Calculated properties

Experiment gives GaS (beta polytype, hexagonal, P63/mmc) a band gap of 2.53 eV (300 K, photomodulated reflectance). We ran GW (G0W0 from PBE) on orthorhombic GaS (Pnnm, orthorhombic) and found that its theoretical E_gap is 2.9 eV.

We ran vdW-DF2 on cubic NaTl(110) surface (Pm-3m, cubic) (13.6 Å film) and found that its work function Φ is 2.8 eV.

When the (11-20) surface of BaPbH6 (R-3m) (3.6 Å film) is calculated with PBE+D3(BJ), the ionization energy is 4.5 eV.

When orthorhombic PtNiSi2(100) surface (Pmn2_1, orthorhombic) (7.0 Å film) is calculated with DFT (PBE), the mean nearest-neighbour (NN) spacing is 2.322 Å, the height difference between the highest and lowest nuclei in the film is 5.277 Å and the shortest interatomic distance is 2.247 Å.

When the neutral Hf vacancy in trigonal HfZr2Se6 (P-3m1, trigonal) (36-atom cell, from the pure elements) is calculated with SevenNet-0+D3(BJ) (machine-learned potential), the defect formation enthalpy ΔH_f is 6.4 eV.

We ran r2SCAN+D3(BJ) on In2GaSe3 (P1) and found that its cell length a is 6.809 Å, its lattice parameter b is 6.810 Å, its length of lattice vector c is 8.618 Å, its crystal density is 5.333 g/cc, its mean nearest-neighbour (NN) spacing is 2.511 Å and its avg. interlayer spacing is 8.315 Å.

When trigonal Pb6S5Se(10-10) surface (P-3m1, trigonal) (10.9 Å film) is calculated with PET-OMat-S (machine-learned potential), the surface formation energy is 0.4 J/m2.

We ran DFT (PBEsol) on cubic BaMg2Tl(110) surface (Fm-3m, cubic) (5.4 Å film) and found that its mean nearest-neighbour (NN) spacing is 3.179 Å, its height difference between the highest and lowest nuclei in the film is 4.578 Å and its shortest interatomic distance is 3.040 Å.

When tetragonal MgIn(110) surface (P4/mmm, tetragonal) (11.6 Å film) is calculated with PW91 (remark: doubtful: it includes the strain energy of another functional's geometry), the surface formation energy is 0.5 J/m2.

As measured, Cd (phase not stated) has a mean surface energy of 0.67 J/m² (573 K). When hcp Cd(10-10) surface (P6_3/mmc, hexagonal) (7.6 Å film) is calculated with DFT (PBEsol) (remark: doubtful), the surface formation energy is 0.5 J/m2.

We ran DFT (r2SCAN) on a nanosheet of monoclinic HfS3 (P2_1/m, monoclinic) (1 layer) and found that its ionization energy is 6.2 eV.

We ran PBE+D3(BJ) on a Sn atom occupying an Al lattice site (next to 1 Al and 3 S) in hexagonal Al2SeS (P-6m2, hexagonal) (1 in 16) and found that its substitutional energy is 1.7 eV.

We ran DFT (r2SCAN) on orthorhombic PdNiSi(010) surface (Amm2, orthorhombic) (11.2 Å film) and found that its near-Fermi-level density of states (DOS, window half-width ≈ 0.2 eV) is 0.328 states/eV per atom.

We ran DFT (PBEsol) on monoclinic Ta3Al3C5 (Cm, monoclinic) and found that its near-Fermi-level density of states (DOS, window half-width ≈ 0.4 eV) is 0.283 states/eV per atom.

When orthorhombic TiNbO4(100) surface (Cmmm, orthorhombic) (13.2 Å film) is calculated with DFT (LDA) (remark: doubtful: it includes the strain energy of another functional's geometry), the surface formation energy is 1.0 J/m2.

When the (001) surface of MnP-type NiSi (Pnma) (8.4 Å film) is calculated with DFT (r2SCAN), the near-Fermi-level density of states (DOS, window half-width ≈ 0.2 eV) is 0.420 states/eV per atom.